Calculated properties

Q: What does MACE-MPA-0 (machine-learned potential) give for Fe3Ti3As2P [P-6]?
A: The volume is 13.1 Å³/atom.

Q: What does MACE-MPA-0 (machine-learned potential) give for Pb2GeO4 [Pmc21] (remark: doubtful: it relaxed to a cell whose proportions differ from the given one's by over 8%)?
A: The volume is 18.5 Å³/atom.

Q: What does r2SCAN give for PtIrCa2N2 [Pmmm]?
A: The volume is 16.8 Å³/atom.

Task: estimate the PBEsol result for Mg3La2Pd2 [C2/m].
Answer: volume 23.1 Å³/atom

Q: What does PBEsol give for ZnCd2S3 [Cc]?
A: The volume is 22.8 Å³/atom.

Q: What does r2SCAN give for Cu3KRb2P2 [R-3m]?
A: The volume is 25.2 Å³/atom.

Task: estimate the SevenNet-0 (machine-learned potential) result for ZnCaBaN2 [I4mm].
Answer: volume 20.1 Å³/atom

Q: What does r2SCAN give for HgCs2F4 [I4/mmm]?
A: The volume is 22.4 Å³/atom.

Q: What does SevenNet-l3i5 (machine-learned potential) give for Sr2SnRuO6 [C2/m]?
A: The volume is 13.3 Å³/atom.

Q: What does r2SCAN+rVV10 give for CrPO5 [P4/n]?
A: The volume is 10.9 Å³/atom.

Task: estimate the r2SCAN result for RuV2 [P-3m1].
Answer: volume 13.2 Å³/atom

Task: estimate the r2SCAN+D3(BJ) result for TaZr2Se2S3Te [Cm].
Answer: volume 24.0 Å³/atom

Task: estimate the BEEF-vdW result for FeSc5 [P-1].
Answer: volume 21.4 Å³/atom

Task: estimate the PBE0 result for CsKSe [P4/nmm].
Answer: volume 40.2 Å³/atom

Task: estimate the SevenNet-l3i5 (machine-learned potential) result for Ni2MgCa2O6 [Amm2].
Answer: volume 11.8 Å³/atom

Q: What does r2SCAN give for Au6LuY [Pmm2]?
A: The volume is 19.4 Å³/atom.

Q: What does PET-MAD-S 1.6 (machine-learned potential) give for Li2AgNaBa4Te4F4 [I-42m]?
A: The volume is 25.6 Å³/atom.

Q: What does r2SCAN give for CuCo3Pd4O8 [R-3m]?
A: The volume is 10.5 Å³/atom.

Q: What does PET-OMat-S (machine-learned potential) give for V4NiRh3 [Amm2]?
A: The volume is 13.3 Å³/atom.

Task: estimate the PBEsol result for InAu2SbBi2 [Cm].
Answer: volume 26.4 Å³/atom

Task: estimate the PBEsol result for Al6AgPtRu [P4mm].
Answer: volume 17.6 Å³/atom

Task: estimate the r2SCAN+D3(BJ)-ATM result for AlCd2AgS4 [I-42m].
Answer: volume 23.0 Å³/atom

Q: What does PBEsol give for Ta4CN3 [P-6m2]?
A: The volume is 10.8 Å³/atom.

Task: estimate the HSE06 result for Ga2HgSe2Te2 [C2].
Answer: volume 29.5 Å³/atom

Q: What does MS0 give for GaRhZrMg [F-43m]?
A: The volume is 16.9 Å³/atom.

Q: What does EAM (force field) give for Ni4Pt5Fe4 [I4/m]?
A: The volume is 12.2 Å³/atom.

Task: estimate the PET-OMat-S (machine-learned potential) result for Co3Ba2O5 [Immm].
Answer: volume 14.6 Å³/atom

Q: What does LDA give for BiSeBr [P3m1]?
A: The volume is 29.4 Å³/atom.

Task: estimate the PBEsol result for SnSi2Se6 [C2/c].
Answer: volume 26.8 Å³/atom

Task: estimate the r2SCAN+D3(BJ) result for TaPt3TeSe7 [Pm].
Answer: volume 22.7 Å³/atom

Task: estimate the PBEsol result for Ga2AlAs3 [P31m].
Answer: volume 22.7 Å³/atom

Q: What does r2SCAN give for palladium diselenide [Pa-3]?
A: The volume is 20.2 Å³/atom.
When PdSe2 (Pbca) is measured, the volume is 21.20 Å³/atom (diffraction).